Task: estimate the PBEsol+D3(BJ) result for ordered BaS0.2Se0.8(100) [Immm] (slab thickness = 6.9 Å).
Answer: calculated energy band gap 0.9 eV

Task: estimate the HSE result for a slab cut parallel to the (10-10) plane of AlMn2O6 (approximately 8 Å thick, indexed in the ordered unit cell, with Fe on the outermost Mn sites) (remark: doubtful).
Answer: calculated energy band gap 0.8 eV

Task: estimate the PBEsol+DMFT result for Ni8Te(001) [I4/mmm] (slab thickness = 3.6 Å).
Answer: calculated energy band gap 0.0 eV

Task: estimate the DFT-LDA result for RhV2C(11-20) [P63/mmc] (slab thickness = 7.1 Å).
Answer: calculated energy band gap 0.0 eV

Q: What does HSE06+D3(BJ) give for RhTeCl [C2/m]?
A: The calculated energy band gap is 1.7 eV.
Measurements on it find a band gap of 0.7 eV (295 K, transmission EELS excitation onset).

Q: What does r²SCAN give for V4Li2Na2SeS7 [Cm]?
A: The calculated energy band gap is 0.4 eV.

Task: estimate the HISS result for AgBaSi [Immm].
Answer: calculated energy band gap 0.0 eV

Q: What does HISS give for a slab cut parallel to the (10-10) plane of W6Ta (approx. thickness: 10 Å, orientation: {541} (parent cubic basis), substitution: Re for outermost W)?
A: The calculated energy band gap is 0.0 eV.

Task: estimate the HSE result for Co2YGe2(100) [I4/mmm] (slab thickness = 5.8 Å).
Answer: calculated energy band gap 0.0 eV

Task: estimate the r²SCAN result for NiCo2Ru(11-20) [R3m] (slab thickness = 6.3 Å).
Answer: calculated energy band gap 0.0 eV

Q: What does LDA (VWN) give for Sc6As2PSb2Bi [C2/m]?
A: The calculated energy band gap is 0.0 eV.

Q: What does HSE give for TaRh2 [I41/amd]?
A: The calculated energy band gap is 0.0 eV.

Task: estimate the HSE result for the (010) surface of VMoAs4 [Cm] (9.8 Å film).
Answer: calculated energy band gap 0.0 eV

Q: What does HSE06+D3(BJ) give for Mo3Te2Se4 [Cm]?
A: The calculated energy band gap is 1.3 eV.

Q: What does HSE give for GaCr2N(11-20) [R3m] (slab thickness = 8.5 Å)?
A: The calculated energy band gap is 0.0 eV.

Q: What does HSE give for SnPd5(110) [C2/m] (slab thickness = 10.8 Å)?
A: The calculated energy band gap is 0.0 eV.

Task: estimate the r²SCAN result for SnNi2S4 [Fd-3m].
Answer: calculated energy band gap 0.0 eV

Q: What does HISS give for CoC4N2H8O4 [C2/m]?
A: The calculated energy band gap is 4.5 eV.

Q: What does GAM give for NaFr2AsBr6(110) [Fm-3m] (slab thickness = 11.7 Å)?
A: The calculated energy band gap is 2.3 eV.

Q: What does HSEsol give for Au3Nb2 [I4/mmm]?
A: The calculated energy band gap is 0.0 eV.

Task: estimate the GGA-PBEsol result for Cs2PtF6 [Fm-3m].
Answer: calculated energy band gap 2.7 eV

Task: estimate the HSE result for Zn2Cu4Ge2SeS3Te4 [Cm].
Answer: calculated energy band gap 0.4 eV

Task: estimate the HSE result for RhVSb [F-43m].
Answer: calculated energy band gap 0.0 eV

Q: What does GGA-PBEsol give for NiSbTe(110) [P213] (slab thickness = 8.9 Å)?
A: The calculated energy band gap is 0.0 eV.

Task: estimate the HSE result for the (10-10) surface of Co2Ga2Ge [P-3m1] (3.4 Å film).
Answer: calculated energy band gap 0.0 eV

Q: What does DFT-LDA give for Zn4MgS3Te2(11-20) [R3m] (slab thickness = 4.0 Å)?
A: The calculated energy band gap is 3.1 eV.

Task: estimate the HSE12 result for InAl2BAs4 [R3m].
Answer: calculated energy band gap 0.4 eV

Task: estimate the r²SCAN0 result for spinel zinc gallate [Fd-3m].
Answer: calculated energy band gap 5.5 eV

Task: estimate the r²SCAN+D3(BJ) result for InHf5(10-10) [P-62m] (slab thickness = 4.7 Å).
Answer: calculated energy band gap 0.0 eV

Task: estimate the HSE result for Ga2NiRhSr [I-4m2].
Answer: calculated energy band gap 0.0 eV

Q: What does HSE12s give for ordered Ag2Al0.5Ga0.5 [P321]?
A: The calculated energy band gap is 0.0 eV.

Task: estimate the GGA-PBEsol result for ZnMnCr2F8(100) [C2/m] (slab thickness = 3.4 Å) (remark: not the ground state).
Answer: calculated energy band gap 0.0 eV